Computed values

crystal, space group, case, functional, remark, result, experiment
Al1 Ga2 Li3 O6, "C2/m, no. 12", -, GGA-PBEsol, -, mean distance from Ga to its 6 nearest neighbours 1.998 Å; mean distance from Al to its 6 nearest neighbours 1.931 Å, -
MgZnO2, P3m1, "neutral Zn vacancy (site 3 of 3), 36-atom cell", GGA-PBE, "doubtful: the moment doesn't fit the electron count, so bands are partly filled on this k-mesh", net spin moment of the cell 1.834 μB; largest spin moment on one atom 0.348 μB, -
ordered Hf₀.₅Zr₀.₅O₂, "Pc, no. 7", -, HSE06@PBE, -, calculated band gap 5.98 eV, -
MgLiBi, F-43m, "(110) surface, 9.2 Å film", PBE+D3(BJ), doubtful: it includes the strain energy of another functional's geometry, surface energy 0.33 J/m², -
SnGeO4, I41md, "(110) surface, 4.7 Å film", HSE06@PBE, -, electron affinity 6.00 eV, -
Nb2CAs MAX phase, P63/mmc, -, r²SCAN, -, lattice constant a 3.343 Å; lattice constant c 11.88 Å, "a = 3.322, c = 11.911 Å (293 K, powder XRD)"
HfPtS2Te2, Pm, "sheet, 2 layers", LDA, -, density of states within about 0.2 eV of the Fermi level 0.255 states/eV per atom, -
ordered Sn₀.₄Si₀.₆, "R3m, no. 160", "P_Si (site 4 of 6), doped with 5.56% phosphorus", GGA-PBEsol, doubtful, density of states within about 0.4 eV of the Fermi level 0.234 states/eV per atom, -
4H-SiC, -, "(101̄0) surface plane, film thickness: 5.4 Å, termination: H", HSE06@PBE, -, ionization energy 5.73 eV, -
CuPt-ordered Al₀.₅Ga₀.₅As, -, "(112̄0) surface plane, 6.1 Å slab", GGA-PBE, -, electron affinity 4.84 eV, -
hexagonal Na₃Sb, "P6₃/mmc, no. 194", "Oᵢ⁰, sodium-rich, 24 atoms/cell", GGA-PBE, -, formation energy -2.07 eV, -
Ga4 In2 S3 Se3, -, 2D slab, RPBE, doubtful, electron affinity 4.24 eV, -
Cr1 Mo2 O12 W1, "P1, no. 1", -, revTPSS, -, calculated band gap 1.28 eV, -
Hf₂CH, "R3̄m, no. 166", "N_C, 1 in every 7 substituted", GGA-PBEsol, -, substitution energy -1.87 eV, -
β-GaS, -, "2D slab, 1L", revPBE+D3(BJ), -, electron affinity 3.62 eV, -
tetradymite-type Sb₂SeTe₂, "R3̄m, no. 166", "As_Te, 1 in every 14 substituted", LDA, -, calculated gap between filled and empty levels 0.000 eV, -